Within GGA-PBEsol, LiZnPO4 (space group I-4) is found to have a V/N of 12 Å^3/atom. Experimentally, LiZnPO4 (Cc) has a volume of 11.97 Å³/atom (diffraction).
Within PET-OMat-S (machine-learned potential), TiCuAl (space group I4mm) (in the NiCuAl lattice) is found to have a shear modulus (VRH average) of 69.98 GPa, an aggregate Young's modulus Y (VRH) of 192.6 GPa, a C11 of 276.8 GPa, a C12 of 236.2 GPa, a C13 of 243.4 GPa and a C33 of 366.4 GPa.